Calculations on cadmium tin oxide (Cd2Sn3O8) in C2/m, monoclinic with DFT-r2SCAN yield a shortest interatomic distance of 2.040 Å.
Calculations on the (11-20) face of scandium zinc aluminum oxide (ScZnAlO4) in R3m, rhombohedral (6.4 Å film) with DFT-PBEsol yield an average distance from each atom to its closest neighbor of 1.883 Å, a vertical distance between the film's topmost and bottommost nuclei of 5.183 Å and a shortest interatomic distance of 1.769 Å.
With DFT-PBEsol, we obtain for the (100) face of platinum palladium silicide (PtPdSi) in C2/m, monoclinic (6.5 Å film) a DOS within ~0.2 eV of E_F of 0.268 states/eV per atom.
With DFT-PBE, we obtain for the (010) face of vanadium niobium oxide (VNbO4) in P2_1/c, monoclinic (9.4 Å film) (remark: doubtful: it includes the strain energy of another functional's geometry) an E_surf of 0.9 J m⁻².
With DFT-r2SCAN, we obtain for the (100) surface of Pb2SSe in P4/nmm (6.4 Å film) an E_surf of 0.5 J m⁻².
Calculations on a (0001) film of Bi (about 8 Å thick) with DFT-PBEsol (remark: doubtful) yield an electron work function of 4.2 eV.
With DFT-PBEsol, we obtain for a (110) surface slab of copper (Cu) (about 10 Å thick, with Ni for the outermost Cu) (remark: doubtful) a DOS within ~0.2 eV of E_F of 0.940 states/eV per atom, a largest local magnetic moment (spin contribution) of 0.000 μB and an electron spin polarization in an energy window around E_F of -49.13 %.
Calculations on a neutral B-on-As antisite in cristobalite-type BAsO4 in I-4 (30-atom cell, from the pure elements) with DFT-r2SCAN yield an E_f of 0.9 eV.
Calculations on In4B2AsP5 in Cm, monoclinic with PET-OMAD-S (machine-learned potential) yield a B_0 of 81 GPa.
Calculations on a neutral Mn vacancy (site 1 of 3) in Mn5O8 in C2/m (26-atom cell) with DFT-PBE (remark: doubtful: this method may have relaxed the cell to another structure than the given one) yield a mean outward NN displacement Δr around the defect of 0.101 Å and a maximum change in position of a host atom of 0.228 Å.
Calculations on the (11-20) face of Cd2HgS2Se in P3m1, trigonal (4.3 Å film) with HSE06@PBE yield a CBM depth below vacuum of 3.9 eV.
With DFT (LDA), we obtain for the Ga_{Si} defect (next to 4 Ge) in GeSi2C2Sn in P3m1, trigonal (8.33% Ga) a DOS within ~0.4 eV of E_F of 0.144 states/eV per atom.
Calculations on the (11-20) face of NiPt intermetallic in R-3m, rhombohedral (8.0 Å film) with DFT (LDA) yield a DOS within ~0.2 eV of E_F of 1.855 states/eV per atom, an electron spin polarization in an energy window around E_F of -45.26 % and a largest local magnetic moment (spin contribution) of 0.799 μB.
Calculations on ordered W0.25Mo0.75N in P-3m1, trigonal with DFT (LDA) yield a unit cell dimension a of 2.820 Å and a unit-cell edge length c of 11.31 Å.
Calculations on the neutral v_{La} defect in rhombohedral lanthanum iron oxide in R-3c, rhombohedral (30-atom cell) with DFT-PBE yield a mean outward NN displacement Δr around the defect of 0.235 Å and a maximum change in position of a host atom of 0.237 Å.
Experiment gives Ge (Fd-3m) a volume of 22.64 Å³/atom (298 K, diffraction). With rSCAN, we obtain for diamond-cubic Ge in Fd-3m a cell volume per atom of 23 Å³ per atom.
Calculations on cesium cadmium mercury chloride (Cs2CdHgCl6) in Fm-3m, cubic with DFT-PBE yield a largest normal-mode wavenumber at the simulation cell's Brillouin-zone center of 257.3 cm-1.
With DFT-PBEsol, we obtain for hcp Mg in P63/mmc (remark: doubtful) an average band velocity magnitude at E_F of 9.202 10⁵ m/s.
In the lab, undoped Li2SrGeS4 (I-42m) shows an optical gap of 3.75 eV (at an unstated temperature, from the absorption edge). With DFT-HSE06, we obtain for the Cl_{S} defect in Li2SrGeS4 in I-42m, tetragonal (under +0.8% of biaxial strain in the (001) plane, 25% Cl) a theoretical widest DOS gap near the Fermi level E_F of 1.250 eV, a theoretical E_LUMO − E_HOMO of 0.754 eV, a total spin moment per cell of 1 μB and a largest local magnetic moment (spin contribution) of 0.278 μB.
In the lab, the (110) surface of GaP (F-43m) shows an electron affinity of 3.74 eV ((110) face, photoemission ionisation energy less the band gap). Calculations on the (110) face of 3C-gallium monophosphide (3.9 Å film) with DFT-PBEsol yield a CBM depth below vacuum of 3.8 eV.
With DFT-PBE, we obtain for a (001) surface slab of sodium tetrathiophosphate (Na3PS4) (about 14 Å thick (on the ordered crystal's own axes)) an ionisation energy of 5.8 eV.
With DFT-r2SCAN, we obtain for a neutral Ge-on-Sn antisite (site 1 of 4) in Sn4Ge7Si in P3m1 (36-atom cell) a mean outward NN displacement Δr around the defect of -0.138 Å and a maximum change in position of a host atom of 0.166 Å.
Calculations on the (11-20) face of Ti2NP in R-3m, rhombohedral (9.5 Å film) with DFT-PBE yield an average distance from each atom to its closest neighbor of 2.180 Å, a vertical distance between the film's topmost and bottommost nuclei of 8.656 Å and a shortest interatomic distance of 2.044 Å.
Calculations on the (001) face of B1 rubidium fluoride (17.2 Å film) with SCAN yield an ionisation energy of 6.1 eV.